Benchmark for Na2SrSnS4 (R3c)

Density. Calculations give 3.21 g/cm³ with r2SCAN meta-GGA. Measurements give 3.248 g/cm³ (trigonal, calculated from X-ray cell).

Band gap. Calculations give 2.77 eV with r2SCAN meta-GGA and 3.34 eV with HSE06 hybrid DFT. Experiment gives 3.12 eV (trigonal).

Volume. Calculations give 24.6 Å³/atom with r2SCAN meta-GGA. Measurements give 24.32 Å³/atom (296 K, diffraction).